Relaxed structures from a DFT study of Mn on Ge's site in Ge (Fd-3m)

They can include metastable forms and reference structures, such as a clean host or a free molecule. Learned potentials proposed many of the starting structures, and made any amorphous part.

A periodic cell (Ge53Mn, charge +1, net moment 2 μB), relaxed in DD-RSH-CAM:
54
Lattice="8.5147 -8.5147 0 8.5147 0 8.5147 0 -8.5147 8.5147" pbc="T T T"
Ge 4.968 -3.546 2.125
Ge 7.679 -6.318 2.219
Ge 2.248 -0.786 2.215
Ge 9.214 -10.643 3.544
Ge 6.335 -7.818 3.569
Ge 3.546 -4.957 3.553
Ge 7.805 -9.208 4.956
Ge 4.937 -6.391 4.986
Ge 10.642 -6.394 4.956
Ge 2.114 -3.542 4.969
Ge 7.815 -3.549 4.966
Ge 4.991 -0.697 4.979
Ge 9.277 -13.508 6.397
Ge 6.408 -10.654 6.361
Ge 12.064 -10.634 6.37
Ge 3.547 -7.803 6.393
Ge 9.225 -7.802 6.38
Ge 6.385 -4.97 6.372
Ge 7.827 -12.074 7.783
Ge 4.992 -9.223 7.782
Ge 10.641 -9.225 7.804
Ge 2.146 -6.414 7.823
Ge 7.807 -6.379 7.805
Ge 13.46 -6.381 7.786
Ge 4.963 -3.547 7.791
Ge 10.631 -3.541 7.787
Ge 7.764 -0.717 7.797
Ge 6.369 -13.468 9.189
Ge 12.075 -13.494 9.158
Ge 3.571 -10.652 9.186
Ge 9.223 -10.652 9.211
Ge 14.881 -10.64 9.173
Ge 6.402 -7.816 9.213
Ge 12.049 -7.792 9.214
Ge 9.228 -4.956 9.215
Mn 9.205 -16.33 9.333
Ge 10.659 -12.084 10.614
Ge 13.471 -9.228 10.626
Ge 4.982 -6.369 10.62
Ge 7.795 -3.522 10.62
Ge 7.813 -9.231 10.654
Ge 10.639 -6.376 10.656
Ge 14.921 -13.477 12.042
Ge 12.05 -10.647 12.038
Ge 12.109 -16.291 12.072
Ge 9.239 -13.479 12.051
Ge 6.389 -10.645 12.066
Ge 9.227 -7.806 12.064
Ge 13.483 -12.061 13.465
Ge 10.649 -9.226 13.49
Ge 7.818 -6.372 13.492
Ge 14.906 -16.304 14.902
Ge 12.048 -13.471 14.877
Ge 9.204 -10.621 14.905

A periodic cell (Ge53Mn, charge -3, net moment 2 μB), relaxed in DD-RSH-CAM:
54
Lattice="8.5147 -8.5147 0 8.5147 0 8.5147 0 -8.5147 8.5147" pbc="T T T"
Ge 4.962 -3.551 2.07
Ge 7.79 -6.359 2.248
Ge 2.144 -0.718 2.247
Ge 3.538 -4.979 3.508
Ge 9.216 -10.66 3.589
Ge 6.369 -7.806 3.588
Ge 4.937 -6.391 4.942
Ge 2.126 -3.577 4.938
Ge 7.804 -3.525 4.943
Ge 4.987 -0.71 4.94
Ge 7.809 -9.218 4.988
Ge 10.657 -6.371 4.987
Ge 9.268 -13.5 6.375
Ge 12.071 -10.666 6.36
Ge 6.385 -10.642 6.425
Ge 3.532 -7.764 6.377
Ge 9.228 -7.799 6.422
Ge 6.365 -4.957 6.363
Ge 7.842 -12.075 7.783
Ge 4.951 -9.194 7.791
Ge 10.666 -9.237 7.78
Ge 2.099 -6.421 7.808
Ge 7.788 -6.368 7.785
Ge 13.513 -6.406 7.78
Ge 4.962 -3.55 7.802
Ge 10.62 -3.522 7.79
Ge 7.825 -0.688 7.785
Ge 6.426 -13.514 9.214
Ge 12.05 -13.497 9.17
Ge 9.243 -10.654 9.23
Ge 3.507 -10.603 9.223
Ge 14.913 -10.634 9.165
Ge 6.372 -7.791 9.235
Ge 12.079 -7.819 9.223
Ge 9.205 -4.956 9.228
Mn 9.2 -16.329 9.297
Ge 10.669 -12.078 10.626
Ge 7.817 -9.215 10.601
Ge 13.515 -9.235 10.62
Ge 4.949 -6.365 10.63
Ge 10.635 -6.397 10.586
Ge 7.793 -3.515 10.622
Ge 6.381 -10.649 12.023
Ge 12.08 -16.314 12.102
Ge 9.236 -13.459 12.101
Ge 14.902 -13.474 12.064
Ge 12.076 -10.64 12.065
Ge 9.226 -7.806 12.057
Ge 13.491 -12.055 13.485
Ge 10.649 -9.225 13.467
Ge 7.808 -6.382 13.465
Ge 14.91 -16.365 14.877
Ge 12.069 -13.473 14.942
Ge 9.184 -10.635 14.884

A periodic cell (Ge53Mn, charge -3, net moment 4 μB), relaxed in DD-RSH-CAM:
54
Lattice="8.5147 -8.5147 0 8.5147 0 8.5147 0 -8.5147 8.5147" pbc="T T T"
Ge 7.782 -6.341 2.142
Ge 4.965 -3.548 2.11
Ge 2.165 -0.733 2.139
Ge 9.266 -10.642 3.555
Ge 6.391 -7.763 3.552
Ge 3.545 -4.969 3.556
Ge 7.814 -9.215 4.936
Ge 10.645 -6.385 4.939
Ge 4.948 -6.414 4.962
Ge 2.102 -3.568 4.963
Ge 7.828 -3.529 4.955
Ge 4.985 -0.686 4.951
Ge 9.264 -13.496 6.402
Ge 12.078 -10.656 6.372
Ge 6.397 -10.632 6.385
Ge 3.534 -7.765 6.402
Ge 9.228 -7.802 6.393
Ge 6.373 -4.954 6.373
Ge 7.809 -12.079 7.79
Ge 4.951 -9.22 7.791
Ge 10.656 -9.234 7.778
Ge 2.09 -6.426 7.816
Ge 7.797 -6.374 7.78
Ge 13.499 -6.388 7.791
Ge 4.963 -3.553 7.808
Ge 10.64 -3.529 7.793
Ge 7.829 -0.684 7.787
Ge 12.046 -13.5 9.173
Ge 9.236 -10.654 9.228
Ge 14.915 -10.628 9.167
Ge 6.377 -7.796 9.229
Ge 12.072 -7.812 9.229
Ge 9.215 -4.954 9.231
Mn 9.203 -16.336 9.311
Ge 6.376 -13.47 9.257
Ge 3.558 -10.65 9.257
Ge 10.654 -12.09 10.625
Ge 7.813 -9.219 10.618
Ge 13.516 -9.223 10.622
Ge 4.939 -6.379 10.625
Ge 10.638 -6.39 10.626
Ge 7.803 -3.514 10.625
Ge 12.068 -16.352 12.076
Ge 9.195 -13.472 12.08
Ge 14.903 -13.477 12.054
Ge 6.391 -10.64 12.064
Ge 12.069 -10.639 12.053
Ge 9.223 -7.806 12.081
Ge 13.483 -12.06 13.468
Ge 10.652 -9.229 13.482
Ge 7.798 -6.378 13.483
Ge 14.907 -16.358 14.909
Ge 12.059 -13.483 14.91
Ge 9.186 -10.636 14.91

A periodic cell (Ge53Mn, charge +1, net moment 4 μB), relaxed in DD-RSH-CAM:
54
Lattice="8.5147 -8.5147 0 8.5147 0 8.5147 0 -8.5147 8.5147" pbc="T T T"
Ge 4.969 -3.545 2.145
Ge 7.662 -6.258 2.212
Ge 2.26 -0.848 2.211
Ge 9.219 -10.669 3.537
Ge 6.355 -7.807 3.539
Ge 3.541 -4.972 3.542
Ge 7.814 -9.213 4.941
Ge 10.637 -6.395 4.94
Ge 4.949 -6.39 4.987
Ge 2.124 -3.566 4.988
Ge 7.81 -3.53 4.987
Ge 4.984 -0.705 4.986
Ge 9.257 -13.506 6.406
Ge 6.396 -10.632 6.353
Ge 12.066 -10.645 6.372
Ge 3.525 -7.767 6.404
Ge 9.226 -7.803 6.367
Ge 6.384 -4.963 6.371
Ge 7.828 -12.042 7.774
Ge 4.988 -9.2 7.772
Ge 10.643 -9.222 7.79
Ge 7.808 -6.385 7.79
Ge 13.461 -6.399 7.778
Ge 4.963 -3.552 7.806
Ge 10.631 -3.569 7.779
Ge 7.781 -0.729 7.841
Ge 2.118 -6.401 7.867
Ge 6.357 -13.445 9.143
Ge 3.585 -10.671 9.142
Ge 12.063 -13.48 9.174
Ge 14.887 -10.656 9.189
Ge 9.229 -10.636 9.217
Ge 6.394 -7.8 9.217
Ge 12.056 -7.807 9.217
Ge 9.222 -4.972 9.216
Mn 9.208 -16.335 9.388
Ge 10.664 -12.054 10.618
Ge 7.818 -9.212 10.639
Ge 13.475 -9.235 10.624
Ge 4.975 -6.366 10.617
Ge 10.636 -6.392 10.639
Ge 7.793 -3.553 10.624
Ge 12.091 -16.31 12.041
Ge 9.238 -13.458 12.04
Ge 14.91 -13.488 12.057
Ge 6.4 -10.631 12.055
Ge 12.057 -10.634 12.058
Ge 9.226 -7.802 12.075
Ge 13.485 -12.06 13.464
Ge 10.653 -9.211 13.497
Ge 7.816 -6.379 13.498
Ge 14.924 -16.328 14.909
Ge 12.057 -13.488 14.864
Ge 9.221 -10.618 14.91

A periodic cell (Ge53Mn, charge -2, net moment 3 μB), relaxed in DD-RSH-CAM with forces of up to 0.15 eV/Å left:
54
Lattice="8.5147 -8.5147 0 8.5147 0 8.5147 0 -8.5147 8.5147" pbc="T T T"
Ge 4.968 -3.547 2.089
Ge 7.801 -6.369 2.228
Ge 2.149 -0.71 2.228
Ge 3.55 -4.963 3.533
Ge 9.226 -10.653 3.566
Ge 6.373 -7.804 3.566
Ge 7.81 -3.535 4.946
Ge 4.98 -0.705 4.945
Ge 7.805 -9.224 4.969
Ge 4.952 -6.393 4.952
Ge 10.653 -6.377 4.977
Ge 2.121 -3.563 4.953
Ge 9.268 -13.489 6.381
Ge 12.075 -10.656 6.374
Ge 6.385 -10.645 6.401
Ge 3.542 -7.762 6.379
Ge 9.226 -7.803 6.406
Ge 6.374 -4.955 6.374
Ge 7.827 -12.078 7.788
Ge 4.954 -9.202 7.787
Ge 10.655 -9.235 7.786
Ge 2.115 -6.405 7.799
Ge 7.795 -6.373 7.787
Ge 13.497 -6.407 7.789
Ge 4.964 -3.551 7.802
Ge 10.622 -3.528 7.791
Ge 7.811 -0.696 7.782
Ge 6.42 -13.515 9.222
Ge 12.054 -13.492 9.167
Ge 9.234 -10.653 9.233
Ge 3.517 -10.608 9.223
Ge 14.908 -10.633 9.161
Ge 6.378 -7.796 9.234
Ge 12.069 -7.813 9.233
Ge 9.215 -4.957 9.234
Mn 9.214 -16.331 9.254
Ge 10.663 -12.086 10.617
Ge 7.813 -9.217 10.62
Ge 13.506 -9.236 10.618
Ge 4.946 -6.367 10.618
Ge 10.636 -6.392 10.629
Ge 7.791 -3.52 10.618
Ge 6.386 -10.645 12.045
Ge 12.083 -16.311 12.092
Ge 9.235 -13.464 12.091
Ge 14.902 -13.477 12.056
Ge 12.065 -10.641 12.055
Ge 9.222 -7.806 12.081
Ge 13.482 -12.061 13.469
Ge 10.649 -9.228 13.483
Ge 7.8 -6.379 13.483
Ge 14.899 -16.362 14.887
Ge 12.07 -13.471 14.927
Ge 9.182 -10.641 14.89

A periodic cell (Ge53Mn, charge -2, net moment 5 μB), relaxed in DD-RSH-CAM:
54
Lattice="8.5147 -8.5147 0 8.5147 0 8.5147 0 -8.5147 8.5147" pbc="T T T"
Ge 7.778 -6.344 2.129
Ge 4.967 -3.548 2.117
Ge 2.168 -0.739 2.13
Ge 9.269 -10.639 3.55
Ge 6.392 -7.76 3.547
Ge 3.547 -4.967 3.562
Ge 7.812 -9.217 4.935
Ge 10.643 -6.387 4.942
Ge 4.955 -6.414 4.967
Ge 2.102 -3.56 4.97
Ge 7.829 -3.537 4.968
Ge 4.977 -0.685 4.965
Ge 9.263 -13.492 6.4
Ge 12.074 -10.654 6.377
Ge 6.394 -10.634 6.379
Ge 3.537 -7.765 6.4
Ge 9.226 -7.803 6.386
Ge 6.373 -4.957 6.377
Ge 7.803 -12.076 7.79
Ge 4.953 -9.225 7.79
Ge 10.65 -9.231 7.794
Ge 2.091 -6.422 7.809
Ge 7.799 -6.378 7.794
Ge 13.498 -6.384 7.792
Ge 4.964 -3.551 7.824
Ge 10.647 -3.53 7.792
Ge 7.832 -0.683 7.789
Ge 12.041 -13.503 9.166
Ge 9.227 -10.654 9.225
Ge 14.92 -10.624 9.162
Ge 6.375 -7.802 9.224
Ge 12.073 -7.805 9.223
Ge 9.224 -4.955 9.223
Mn 9.212 -16.333 9.304
Ge 6.372 -13.467 9.255
Ge 3.565 -10.655 9.256
Ge 10.647 -12.091 10.631
Ge 7.807 -9.222 10.635
Ge 13.517 -9.221 10.626
Ge 4.938 -6.383 10.63
Ge 10.642 -6.387 10.635
Ge 7.808 -3.512 10.627
Ge 14.907 -13.481 12.041
Ge 12.064 -10.636 12.041
Ge 12.062 -16.355 12.067
Ge 9.189 -13.479 12.07
Ge 6.387 -10.642 12.074
Ge 9.225 -7.804 12.076
Ge 13.484 -12.059 13.461
Ge 10.653 -9.229 13.488
Ge 7.799 -6.377 13.488
Ge 14.907 -16.355 14.908
Ge 12.061 -13.483 14.897
Ge 9.19 -10.636 14.907
